Calculations on CuPt (R-3m, No. 166) with SevenNet-0 (machine-learned potential) yield a heat of formation of -0.05 eV atom⁻¹. With WC, we obtain for the (110) facet of cubic InN (8.9 Å thick) a computed Eg of 0.42 eV. Experiment gives bulk InN (zincblende, F-43m) a band gap of 0.61 eV (direct). With GGA-PBEsol, we obtain for a neutral vacancy on the In sublattice (V_In) (next to 4 As) in ordered In0.75Ga0.25P0.25As0.75 (Pmm2, No. 25) (32 atoms/cell) an average outward relaxation of the first-neighbor shell around the defect of -0.439 angstrom and a max. displacement of host atoms of 0.526 angstrom. With GGA-PBEsol, we obtain for the (100) facet of BaSi (Cmcm, No. 63) (9.9 Å thick) a WF of 2.69 eV. Calculations on Ca2F6Mg2O (Pmmn, No. 59) with GGA-PBEsol (remark: doubtful) yield a directionally averaged hole effective mass (harmonic mean) of 8.236 m₀. Calculations on ordered Mg0.25Zn0.75O (Amm2, No. 38) with DFT-LDA yield a heat of formation of -2.01 eV atom⁻¹. With PET-OMAD-S (machine-learned potential), we obtain for MnP-type PdGe (Pnma) an average volume per atom of 15.8 Å3/atom. Measurements on PdGe (Pnma) find a volume of 15.75 Å³/atom (diffraction). With GGA-PBEsol, we obtain for the (10-10) facet of Al3Cu2Ni (P-3m1, No. 164) (7.1 Å thick) a surface energy of 1.53 J/m2. With PBE+D3(BJ), we obtain for Bi2MnTe4 (R-3m, No. 166) an a-axis length of 4.279 angstrom, a lattice constant c of 40.39 angstrom, a ρ_calc of 7.647 g/cm³, an avg. NN distance rNN of 2.974 angstrom and an average layer spacing d_avg of 13.46 angstrom. Experiment gives Bi2MnTe4 (R-3m) a = 4.324, c = 40.888 Å (295 K, X-ray powder diffraction). With PET-MAD-S 1.6 (machine-learned potential), we obtain for φ-AgIn2 a heat of formation of -0.04 eV atom⁻¹. Calculations on RbAu3Se2 (P-3m1) with GGA-PBEsol (remark: doubtful) yield a lattice constant c of 5.332 angstrom. In the lab, it shows a = 6.112, c = 5.224 Å (diffraction). With LAK, we obtain for a (10-10) surface slab of AlAs (t ≈ 14 Å, outermost As atoms replaced with P) a computed Eg of 2.18 eV. Calculations on a neutral Cu interstitial defect (Cu_i) in Ba2O6ScTa (Amm2, No. 38) (pure-element reservoirs, 30-atom supercell) with MACE-MPA-0 (machine-learned potential) yield a formation energy of 4.35 eV. With r²SCAN, we obtain for Bi replacing Te (Bi_Te) (site 2 of 3) in Cd5HgS3Te3 (P3m1, No. 156) (Bi doping level: 11.1%) (remark: doubtful: the moment doesn't fit the electron count, so bands are partly filled on this k-mesh) a total spin magnetic moment of the cell of 0.743 μB and a maximum atom-resolved spin moment of 0.198 μB. With PBE+D3, we obtain for the (010) facet of ordered LiGaSe1.5S0.5 (Cm, No. 8) (5.9 Å thick) a conduction band minimum below the vacuum level of 4.26 eV. With DFT-LDA, we obtain for CdMnO7V2 (C2, No. 5) (remark: doubtful) a directionally averaged hole effective mass (harmonic mean) of 2.250 m₀. With GGA-PBEsol, we obtain for CaZn5 (P6/mmm, No. 191) a ρ_calc of 6.043 g/cm³, an avg. NN distance rNN of 2.657 angstrom, an a-axis length of 5.298 angstrom, a lattice constant c of 4.148 angstrom and a mean Zn–neighbor distance (6 nearest neighbors) of 2.591 angstrom. When it is measured, a = 5.42 Å (hP6). With GGA-PBEsol, we obtain for a neutral Zn-on-S antisite in zinc-blende ZnS (F-43m) (32-atom cell) (remark: doubtful) a total spin magnetic moment of the cell of 2 μB. With r²SCAN, we obtain for the (010) surface of Nb3CN2 (Amm2) (4.6 Å film) a WF of 4.11 eV. Calculations on the (001) facet of wolframite-type O4ScTa (10.2 Å thick) with GGA-PBE (remark: doubtful: it includes the strain energy of another functional's geometry) yield a surface energy of 1.27 J/m2. Calculations on a sheet of Ge2Sb2Se5 (P-3m1) (2 layers) with HSE06@PBE yield a conduction band minimum below the vacuum level of 4.56 eV. Calculations on the (110) facet of rock-salt ClK (Fm-3m, No. 225) (6.8 Å thick) with HSE yield an ionisation energy of 6.60 eV. Experimentally, ClK (Fm-3m) has an ionisation energy of 8.6 eV (slow-electron absorption). Calculations on F replacing O (F_O) (2-fold site) in O3PbTi (Cmm2, No. 35) (+1% biaxial strain in the (110) plane, 1/18 doping) with GGA-PBE yield a computed max. energy gap near EF of 2.252 eV and a computed highest occupied to lowest unoccupied eigenvalue gap of 0.000 eV. With GGA-PBE, we obtain for CdSi3Sr (I4mm, No. 107) an a-axis length of 4.639 angstrom, a lattice constant c of 10.04 angstrom, a ρ_calc of 4.368 g/cm³, an avg. NN distance rNN of 2.708 angstrom and a shortest interatomic distance of 2.513 angstrom.